Calculated properties

When Mg4RhAg (P4/mmm, No. 123) (pressure: 3 GPa) is calculated with MS-B86bl, the average DOS within approximately ±0.2 eV of the Fermi level is 0.276 states/eV per atom. We ran MS-B86bl on GdIr2Ga2 (I4/mmm, No. 139) (+2% strain along [001], no Poisson relaxation) and found that its average DOS within approximately ±0.2 eV of the Fermi level is 0.496 states/eV per atom, its spin polarisation near the Fermi level is -9.36 %, its largest local magnetic moment (spin contribution) is 6.892 μB, its strain energy per atom is 4.434 meV per atom and its σ (uniaxial, tension positive) is 3.809 GPa. We ran r²SCAN+rVV10 on CoTeI (Pmmn, No. 59) (under uniaxial strain of +0.8% in the [100] direction) and found that its average DOS within approximately ±0.2 eV of the Fermi level is 0.337 states/eV per atom, its strain energy per atom is 0.599 meV per atom and its σ (uniaxial, tension positive) is 0.932 GPa. We ran MVS on Mn3Pt (Pm-3m, No. 221) (+1% (110) biaxial strain) and found that its average DOS within approximately ±0.2 eV of the Fermi level is 0.808 states/eV per atom, its average band velocity magnitude at EF is 3.439 10⁵ m/s, its spin polarisation near the Fermi level is -33.41 % and its largest local magnetic moment (spin contribution) is 3.483 μB. When Mn3Pt (Pm-3m) is measured, the ordered moment is 3 μB (for Mn, give or take 0.3, at 77 K, by neutron diffraction, on a powder). We ran r2SCAN on Hf3TiCN3 (P4/mmm) (on the lattice of Hf3ZrCN3) and found that its average DOS within approximately ±0.2 eV of the Fermi level is 0.328 states/eV per atom. When RhNiZn2 (P4/mmm) is calculated with HSE06, the average DOS within approximately ±0.2 eV of the Fermi level is 0.243 states/eV per atom and the average band velocity magnitude at EF is 6.543 10⁵ m/s. When WAl (P4/nmm) is calculated with PBEsol+SOC, the average DOS within approximately ±0.2 eV of the Fermi level is 0.482 states/eV per atom and the average band velocity magnitude at EF is 4.248 10⁵ m/s. We ran PBEsol on Zr2TiPd2In3 (Amm2, No. 38) and found that its average DOS within approximately ±0.2 eV of the Fermi level is 0.800 states/eV per atom, its spin polarisation near the Fermi level is 6.58 % and its largest local magnetic moment (spin contribution) is 0.235 μB. When CoFeSb (P4/nmm, No. 129) is calculated with HISS, the average DOS within approximately ±0.2 eV of the Fermi level is 0.282 states/eV per atom, the spin polarisation near the Fermi level is -11.44 % and the largest local magnetic moment (spin contribution) is 3.246 μB. When Ca2Os2Ge2C (C2/m) is calculated with HSE06, the average DOS within approximately ±0.2 eV of the Fermi level is 0.258 states/eV per atom. When SrNiAgZn2 (Cmcm) is calculated with r2SCAN, the average DOS within approximately ±0.2 eV of the Fermi level is 0.510 states/eV per atom. When BaAgSn (P6_3/mmc, No. 194) is calculated with PBEsol, the average DOS within approximately ±0.2 eV of the Fermi level is 1.145 states/eV per atom, the G_Hill is 14.68 GPa, the Young's modulus E in the Hill approximation is 39.30 GPa, the c11 is 74.46 GPa, the c12 is 45.65 GPa and the c13 is 28.92 GPa. When BaReN3 (Cmcm) (on the lattice of BaMnN3) is calculated with PBEsol, the average DOS within approximately ±0.2 eV of the Fermi level is 0.270 states/eV per atom. When MnNi7 (Fm-3m) (-1.5% biaxial strain in the (001) plane) is calculated with r2SCAN, the average DOS within approximately ±0.2 eV of the Fermi level is 0.892 states/eV per atom, the spin polarisation near the Fermi level is -68.80 %, the largest local magnetic moment (spin contribution) is 3.551 μB, the strain energy per atom is 4.093 meV per atom and the average in-plane normal stress (+ tensile, − compressive) is -4.340 GPa. We ran r²SCAN+SOC on VMo2W3 (P4/mmm, No. 123) and found that its average DOS within approximately ±0.2 eV of the Fermi level is 0.443 states/eV per atom. When Ta2NbSi2 (P4/mbm) is calculated with MS-PBEl, the average DOS within approximately ±0.2 eV of the Fermi level is 0.587 states/eV per atom. We ran PBEsol on Zr4TiZn (P4/mmm, No. 123) and found that its average DOS within approximately ±0.2 eV of the Fermi level is 1.176 states/eV per atom, its G_Hill is 33.29 GPa, its Young's modulus E in the Hill approximation is 90.12 GPa, its c11 is 146.7 GPa, its c12 is 63.01 GPa and its c13 is 93.79 GPa. When Zr4P2Se3S (Pm, No. 6) (-2.25% strain along [100], no Poisson relaxation) is calculated with r²SCAN+D3(BJ) (remark: doubtful), the average DOS within approximately ±0.2 eV of the Fermi level is 0.324 states/eV per atom. When Hf2ZrLiN (P4/mmm) is calculated with HSE06, the average DOS within approximately ±0.2 eV of the Fermi level is 0.394 states/eV per atom. We ran r²SCAN+D4 on BaLaGa4 (P6/mmm, No. 191) and found that its average DOS within approximately ±0.2 eV of the Fermi level is 0.415 states/eV per atom. We ran r2SCAN on orthorhombic Cu2GeSe3 (Imm2, No. 44) and found that its average DOS within approximately ±0.2 eV of the Fermi level is 0.127 states/eV per atom. When SrCu2Ga (C2/m, No. 12) is calculated with LDA, the average DOS within approximately ±0.2 eV of the Fermi level is 0.468 states/eV per atom and the average band velocity magnitude at EF is 6.252 10⁵ m/s. When HfSnSe2Te2 (P-3m1) (-1.2% uniaxial strain along [0001]) is calculated with r2SCAN, the average DOS within approximately ±0.2 eV of the Fermi level is 0.134 states/eV per atom. We ran r2SCAN on InAg6Al (P4/mmm, No. 123) and found that its average DOS within approximately ±0.2 eV of the Fermi level is 0.276 states/eV per atom.